First-principles data

With GW (G0W0 from PBE), we obtain for MgHgZnS3 (P3m1) (-0.8% biaxial strain in the (0001) plane) a computed minimum direct band gap of 1.603 eV.

Calculations on hexagonal Ta$_5$P$_6$ (P6$_3$/mcm, no. 193) with revPBE yield a DOS near E$_F$ (about ±0.4 eV) of 0.416 states/eV per atom.

Calculations on KI3 (I4/mmm) with PBE+D3(BJ) yield an atomic volume of 39.6 Å^3/atom.

Calculations on trigonal MoSiC$_2$ (P3m1, no. 156) with PET-OMat-S (machine-learned potential) (remark: without LO-TO splitting) yield a top zone-centre optical mode of 778 cm⁻¹.

Calculations on orthorhombic CuZr (Cmcm, no. 63) with GGA-PBEsol yield an atomic volume of 16.9 Å^3/atom.

With SCAN, we obtain for MoReSe4 (P-6m2) (remark: doubtful: it includes the strain energy of another functional's geometry) an E$_f$ of -0.34 eV atom⁻¹.

Calculations on CoCuSn2 (P-6m2) (-3% uniaxial strain along [11-20]) with DFT-LDA yield a computed E$_{gap}$ of 0.00 eV.

Calculations on monoclinic ordered Mg$_{0.5}$Zn$_{0.5}$O (Cm, no. 8) with GGA-PBEsol yield a lattice parameter a of 11.77 Å, a cell parameter along the b axis of 3.269 Å, a c-axis lattice parameter of 7.621 Å, a mass density of 4.261 g/cm³, a mean NN distance of 1.969 Å and a β (conventional cell) of 103.9 degrees.

Calculations on monoclinic ordered Sn$_{0.0625}$Si$_{0.4375}$Ge$_{0.5}$ (Cm, no. 8) (-1.2% biaxial strain in the (100) plane) with GGA-PBE (remark: doubtful) yield an average electron effective mass of 0.29 m0.

Calculations on a 2D form of cadmium iodide with GGA-PBE yield an average in-plane Young's modulus of the sheet of 20.24 N/m.

With GGA-PBEsol, we obtain for orthorhombic In$_3$AsSb$_2$ (Imm2, no. 44) (+1.5% uniaxial strain along [100], other dimensions held) (remark: without LO-TO splitting) a top zone-centre optical mode of 201 cm⁻¹.

With DFT-LDA, we obtain for MgO (Fm-3m) an atomic volume of 9.2 Å^3/atom. Measurements on it find a volume of 9.35 Å³/atom (300 K, diffraction).

With GGA-PBEsol, we obtain for Cu2NF (P-4m2) (at 15 GPa) an atomic volume of 10.2 Å^3/atom.

Calculations on tetragonal Pb$_2$TiSnO$_6$ (P4/mmm, no. 123) with PBE+U (remark: doubtful) yield a hole conductivity effective mass (directional harmonic mean) of 1.473 m0.

With GGA-PBE, we obtain for tetragonal IrPtCuAl$_3$ (P4mm, no. 99) a DOS near E$_F$ (about ±0.2 eV) of 0.337 states/eV per atom.

With GGA-PBE, we obtain for hexagonal ScY$_2$AlO$_6$ (P-6m2, no. 187) (on the lattice of ScIn2AlO6) a bulk elastic modulus of 199 GPa.

Calculations on CrB-type strontium monosilicide (-1.2% biaxial strain in the (100) plane) with PET-OMAD-S (machine-learned potential) yield an elastic strain energy of 2.037 meV atom⁻¹ and an average in-plane stress (σ$_{xx}$ + σ$_{yy}$)/2 (tensile > 0) of -1.081 GPa.

With GW (G0W0 from PBE), we obtain for CdI2-type tin diselenide a computed E$_{gap}$ of 0.74 eV. In the lab, it shows a band gap of 1.31 eV (indirect absorption edge at 5-300 K).

With revPBE, we obtain for cubic Ni$_2$CuSn (F-43m, no. 216) an atomic volume of 13.8 Å^3/atom. As measured, Ni2CuSn (Fm-3m) has a volume of 13.05 Å³/atom (diffraction).

With DFT-LDA, we obtain for tetragonal Fe$_2$CoNi (P4/mmm, no. 123) (+1% biaxial strain in the (001) plane, other dimensions held) (remark: doubtful) an average in-plane stress (σ$_{xx}$ + σ$_{yy}$)/2 (tensile > 0) of 5.155 GPa.

Calculations on wurtzite mercury selenide with DFT-LDA (remark: doubtful: it includes the strain energy of another functional's geometry) yield an E − E$_{ZB}$ of 6.16 meV atom⁻¹.

Calculations on a sheet of HfZrSe4 (+2.4% uniaxial strain in its plane, at right angles to a shortest lattice vector, other dimensions held) with GLLB-SC (remark: doubtful) yield an average electron effective mass of 0.37 m0.

Calculations on L12 LaPd3 (Pm-3m) with GGA-PBE yield a G$_{Hill}$ of 45.77 GPa, a Young's modulus E in the Hill approximation of 120.3 GPa, an elastic stiffness c11 of 161.4 GPa, an elastic stiffness c12 of 80.86 GPa, an elastic stiffness c44 of 49.83 GPa and a ν (Hill average) of 0.314.

Calculations on B2 MgLa (Pm-3m) (-2% biaxial strain in the (001) plane) with PET-OMAD-S (machine-learned potential) yield an elastic strain energy of -0.342 meV atom⁻¹ and an average in-plane stress (σ$_{xx}$ + σ$_{yy}$)/2 (tensile > 0) of 0.394 GPa.

Calculations on cubic distrontium silicide (Fm-3m, no. 225) (on the lattice of Ca2Si) with r²SCAN yield a computed E$_{gap}$ of 0.23 eV.

With PBE+U, we obtain for Ag5VO4 (Pmn21) a largest on-site spin moment of 0.000 Bohr magnetons.

Calculations on IrSi2 (Fm-3m) with r²SCAN (remark: without LO-TO splitting) yield a top zone-centre optical mode of 314 cm⁻¹.

Calculations on orthorhombic HfZr$_2$TaO$_8$ (C222, no. 21) with GGA-PBE (remark: doubtful: it includes the strain energy of another functional's geometry) yield an E$_f$ of -3.24 eV atom⁻¹.

Calculations on ZrGeO4 (P4/nbm) with GGA-PBEsol (remark: doubtful) yield a hole conductivity effective mass (directional harmonic mean) of 1.987 m0.

With rev-vdW-DF2, we obtain for α-AuO$_2$F$_6$ (-3% uniaxial strain along [100]) an atomic volume of 12.8 Å^3/atom. As measured, unstrained AuO2F6 (P-1) has a volume of 13.06 Å³/atom (diffraction).

Calculations on ceria (CeO2) (Fm-3m) with GGA-PBEsol yield a hole conductivity effective mass (directional harmonic mean) of 1.348 m0.

With DFT-LDA, we obtain for Fe2CoPd (P4/mmm) a DOS near E$_F$ (about ±0.2 eV) of 0.860 states/eV per atom, an average band velocity magnitude at E$_F$ of 2.881 10⁵ m/s, a spin polarization P close to the Fermi level of -62.08 % and a largest on-site spin moment of 2.754 Bohr magnetons.